Computed values

## Cd2SiGeN4 (#17), 2 + 2 superlattice
PET-OMAD-S (machine-learned potential) results
shear modulus (Hill average): 75.98 GPa
Young's modulus (Hill average): 197.9 GPa
Poisson's ratio (Hill average): 0.302
longitudinal speed of sound in a polycrystal: 6.472 km/s
transverse speed of sound in a polycrystal: 3.444 km/s
elastic Debye temperature: 495.4 K

## anti-ThCr2Si2-type Gd2BiO2
r2SCAN results
density of states within about 0.4 eV of the Fermi level: 0.128 states/eV per atom
spin polarisation near the Fermi level: -3.29 %
largest spin moment on one atom: 6.914 μB

## ZnRuPt3 (#10), 1 + 1 superlattice
r2SCAN results
density: 16.95 g/cm³
mean distance to the nearest neighbour: 2.581 Å
lattice constant a: 4.774 Å
lattice constant b: 2.776 Å
lattice constant c: 11.24 Å
β of the conventional cell: 98.72 °

## Rh6CoNi (P4/mmm), 1 + 1 superlattice
PBEsol+DMFT results
largest lasting moment of a d shell in the paramagnet: 0.931 μB
largest instantaneous moment of a d shell: 1.734 μB
mass enhancement of the quasiparticles: 1.557

## ScTlCu2O4 (#187), 2 + 2 superlattice
mTASK results
density of states within about 0.4 eV of the Fermi level: 0.399 states/eV per atom

## CaCo2SiGe (I4mm)
HSE06 results
density of states within about 0.4 eV of the Fermi level: 0.234 states/eV per atom

## Ni2GaSiGe2 (#1)
HSE06 results
computed band gap: 0.0 eV

## PtPdFe3 (#107)
HSE12 results
computed band gap: 0.0 eV

## Cd3MgS4 (#160)
r2SCAN results
volume: 25 Å³ per atom

## TaCo2 (#65)
PET-OMat-S (machine-learned potential) results
formation energy: -0.2 eV per atom

## Ni2ZrTi (#6), 1 + 1 superlattice
PBEsol results
mean distance from Ti to its 7 nearest neighbours: 2.596 Å
mean distance from Zr to its 7 nearest neighbours: 2.625 Å

## Mo3W3Ge2 (#155), 1 + 1 superlattice
r2SCAN-L results
density of states within about 0.4 eV of the Fermi level: 0.484 states/eV per atom

## strontium metasilicate (#221)
SCAN results
remark: doubtful: it includes the strain energy of another functional's geometry
formation energy: -3.1 eV per atom
experiment: SrSiO3 (C2/c): formation enthalpy = -1633.9 kJ/mol (298 K)

## Cd2SeS (#156), 1 + 1 superlattice
Stillinger-Weber (force field) results
shear modulus (Hill average): 35.97 GPa
Young's modulus (Hill average): 89.21 GPa
Poisson's ratio (Hill average): 0.240
longitudinal speed of sound in a polycrystal: 4.448 km/s
transverse speed of sound in a polycrystal: 2.601 km/s
elastic Debye temperature: 289.1 K

## Cu4Ge2TeSSe4 (#8), 1 + 1 superlattice
PET-OMat-S (machine-learned potential) results
elastic Debye temperature: 246.1 K

## 1T-palladium ditelluride
optB88-vdW results
volume: 27 Å³ per atom
experiment: volume = 23.90 Å³/atom (113 K, diffraction)